crystal; space group; case; functional; remark; result; measured
Ta-Co-Al compound Ta2CoAl3; R-3m, no. 166; at p = 5 GPa; HSE06; -; theoretical energy gap 0.0 eV; -
Cd5S2Se3; R3m; +1% biaxial strain in the (0001) plane, other dimensions held; r²SCANh; -; theoretical energy gap 1.6 eV; -
VPt3; Pm-3m; +2% uniaxial strain along [111]; vdW-DF-cx; doubtful; average Fermi velocity 2.446 10⁵ m/s; -
SnCl3; C2/m; -; r²SCAN+D3(BJ); -; mean atomic volume 34 Å³/atom; -
CoZnSi (cobalt zinc silicide); P2_1/m, no. 11; -; PBEsol; -; mean Zn-site bond distance (CN = 10) 2.642 angstrom; -
tungsten phosphide; P6_3/mmc, no. 194; initialized in the wurtzite phase; LDA; doubtful: it includes the strain energy of another functional's geometry; E − E(Pnma) 726.5 meV per atom; -
Zr3TiO8 (zirconium titanium oxide); P-43m, no. 215; under biaxial strain of +0.8% in the (001) plane; r²SCAN; -; "D_calc 5.644 g/cm3; average distance from each atom to its closest neighbor 1.998 angstrom; shortest bond length from O to its first coordination sphere 1.859 angstrom; first-shell O bond distance (max.) 2.117 angstrom; strain perpendicular to the (001) plane -0.575 %"; -
tantalum arsenide; I4_1md, no. 109; +1.5% shear, axes [001] and [110]; vdW-DF2; -; lowest optical-branch frequency at the BZ center (negative for an imaginary mode) 107.0 1/cm; -
TaWMoN3 (tantalum tungsten molybdenum nitride); R3, no. 146; -; PET-OMat-S (machine-learned potential); -; heat of formation -0.6 eV per atom; -
AsPSnZn; I2_12_12_1, no. 24; -; HISS; -; hole eff. mass (directional harmonic avg.) 0.174 mₑ; -
HfTa3Ga2N2 (hafnium tantalum gallium nitride); P3m1, no. 156; -; SevenNet-0 (machine-learned potential); "doubtful: it relaxed to a cell whose proportions differ from the given one's by over 8%; without LO-TO splitting"; highest phonon wavenumber at q = 0 (without LO–TO splitting) 477 1/cm; -
Co-Ni compound Co3Ni; Pm-3m, no. 221; at p = 6 GPa; PBEsol; doubtful; average Fermi velocity 2.942 10⁵ m/s; -
CsRb2LuI6; R3; -; rev-vdW-DF2; -; mean atomic volume 51 Å³/atom; -
MgZnGeSiP4; I-4; -; SevenNet-l3i5 (machine-learned potential); -; "Voigt–Reuss–Hill shear modulus 29.09 GPa; E_Hill 76.66 GPa; elastic stiffness c11 97.00 GPa; elastic stiffness c12 56.79 GPa; elastic stiffness c13 57.69 GPa; elastic stiffness c33 92.81 GPa"; -
stannite Cu2GeTe4Zn; -; -; HSE06; -; mean atomic volume 28 Å³/atom; -
BaF6Ge2; Immm, no. 71; -; PBEsol; -; me* 1.21 mₑ; -
Mg3HgTe4 (magnesium mercury telluride); P-43m, no. 215; -1.5% [001] uniaxial strain; HSE06; without LO-TO splitting; highest phonon wavenumber at q = 0 (without LO–TO splitting) 269 1/cm; -
hcp nickel; -; -; r²SCAN+rVV10; -; "density of states N(E) averaged over approximately EF ± 0.2 eV 1.565 states/eV per atom; average Fermi velocity 2.513 10⁵ m/s; spin polarization ratio near the Fermi energy -81.22 %; largest local spin magnetic moment μ_spin 0.731 Bohr magnetons"; Ni (Fm-3m): ordered moment = 0.62 μB (for Ni, neutron scattering)
Fe-Ni compound Fe5Ni; P4/mmm, no. 123; +3% [001] uniaxial strain; WC; not the ground state; total magnetic moment per atom 2.1 μB/atom; -
AcInSe2 (actinium indium selenide); P2_1/m, no. 11; -; r²SCAN; -; hole eff. mass (directional harmonic avg.) 1.070 mₑ; -
Ba2CaCl6 (barium calcium chloride); P-62m, no. 189; -; HSE06; -; theoretical energy gap 5.5 eV; -
Sr-Ca-Rh-Ga compound SrCaRhGa; R3m, no. 160; -; HISS+SOC; -; "density of states N(E) averaged over approximately EF ± 0.2 eV 0.598 states/eV per atom; average Fermi velocity 5.173 10⁵ m/s"; -
As2La3Se; Immm, no. 71; at the lattice parameters of La3As2S; r²SCAN; -; density of states N(E) averaged over approximately EF ± 0.2 eV 0.293 states/eV per atom; -
HfNbC2 (hafnium niobium carbide); R-3m, no. 166; under biaxial strain of +1% in the (11-20) plane; r²SCAN; -; strain perpendicular to the (11-20) plane -0.521 %; -
YTaN2 (yttrium tantalum nitride); R-3m, no. 166; -; BLYP; -; "density of states N(E) averaged over approximately EF ± 0.2 eV 0.364 states/eV per atom; average Fermi velocity 5.734 10⁵ m/s"; -
AlSi3Sr2; P-6m2, no. 187; -; PBEsol; -; "phonon-induced electrical resistivity parallel to the basal plane at 300 K 28.66 μΩ·cm; phonon contribution to the c-axis resistivity at 300 K 100.4 μΩ·cm; dimensionless electron–phonon coupling λel-ph 0.724; electron MFP at 300 K 4.529 nm"; -
CsRb2Cl3 (cesium rubidium chloride); P-3m1, no. 164; -; PET-MAD-S 1.6 (machine-learned potential); -; heat of formation -2.2 eV per atom; -
GeS4Sn; I-4, no. 82; under biaxial strain of +1.5% in the (100) plane; r²SCAN; -; "elastic strain energy 1.732 meV per atom; mean in-plane stress σ∥ (positive = tensile) 0.685 GPa"; -
SrSn2Ge2 (strontium tin germanide); P-3m1, no. 164; -; r²SCAN; -; "lattice parameter along the a axis 4.824 angstrom; c-axis length 6.972 angstrom; D_calc 5.557 g/cm3; average distance from each atom to its closest neighbor 2.840 angstrom"; -
Mg3Se2Te3Zn2; R3m, no. 160; under biaxial strain of +3% in the (10-10) plane; PBEsol; -; "elastic strain energy 11.40 meV per atom; mean in-plane stress σ∥ (positive = tensile) 2.105 GPa"; -
Ba2ScTaO6; P4/mmm; -; SevenNet-0 (machine-learned potential); -; heat of formation -3.2 eV per atom; -
Cr3WSb8; P422; -1.2% biaxial strain in the (110) plane; PBEsol; -; total magnetic moment per atom 0.6 μB/atom; -